DFT results

According to r²SCAN+rVV10, Na2AgMgBr5 (space group Cmc21, no. 36) has a volume of 26 Å³ per atom.
According to DFT (r2SCAN), K2MoAs2O9 (space group P21/c, no. 14) has a volume of 16 Å³ per atom.
According to r²SCAN+rVV10, CsOsCl6 (space group R-3m, no. 166) has a volume of 28 Å³ per atom.
At the r²SCAN+U level, inverse spinel diiron nickel tetraoxide (space group P4122, no. 91) shows a volume of 10 Å³ per atom.
According to r²SCAN+rVV10, C19H13NO (space group P-1, no. 2) has a volume of 9 Å³ per atom.
At the DFT (r2SCAN) level, LaY5Mg4 (space group P4/mmm, no. 123) shows a volume of 29 Å³ per atom.
According to r²SCAN+U, Cu6CrO8 (space group Fm-3m, no. 225) has a volume of 12 Å³ per atom.
At the DFT (r2SCAN) level, Ce2Ni7-type Th2Fe7 shows a volume of 16 Å³ per atom. When it is measured, the volume is 16.08 Å³/atom (diffraction).
According to r²SCAN+U, Lu3U2O10 (space group C2/m, no. 12) has a volume of 12 Å³ per atom.
At the DFT (r2SCAN) level, Sc3Ta3Ru10B4 (space group Amm2, no. 38) shows a volume of 14 Å³ per atom.
At the r²SCAN+rVV10 level, RbCaBiBr6 (space group P312, no. 149) shows a volume of 38 Å³ per atom.
At the DFT (r2SCAN) level, Hf4GeC2Bi (space group P-6m2, no. 187) shows a volume of 17 Å³ per atom.
At the DFT (r2SCAN) level, Sc3CoPd (space group Fmmm) shows a volume of 18 Å³ per atom.
According to r²SCAN+U, Tl2Ra2Cu2HgO8 (space group I4mm) has a volume of 15 Å³ per atom.
According to r²SCAN+rVV10, La4SbP3 (space group Pmmm) has a volume of 29 Å³ per atom.
According to r²SCAN+rVV10, C16H26B2N2O8 (space group P1, no. 1) has a volume of 8 Å³ per atom.
According to r²SCAN+rVV10, RaSr5Se6 (space group C2/m) has a volume of 32 Å³ per atom.
At the DFT (r2SCAN) level, Cu3Au-type PaIr3 shows a volume of 17 Å³ per atom. When it is measured, the volume is 16.57 Å³/atom (diffraction).
At the DFT (r2SCAN) level, MgAgAu6 (space group P-6m2, no. 187) shows a volume of 17 Å³ per atom.
According to DFT (r2SCAN), WMn2Pd9 (space group P4/mmm) has a volume of 15 Å³ per atom.
According to r²SCAN+U+rVV10, TlMnPdCl6 (space group P1, no. 1) has a volume of 27 Å³ per atom.
According to DFT (r2SCAN), BaY2Zn6 (space group P6/mmm, no. 191) has a volume of 22 Å³ per atom.
According to DFT (r2SCAN), PbTi(PO4)2 (space group C2/c, no. 15) has a volume of 13 Å³ per atom.
At the r²SCAN+rVV10 level, C28H24O4S4 (space group P-1, no. 2) shows a volume of 10 Å³ per atom.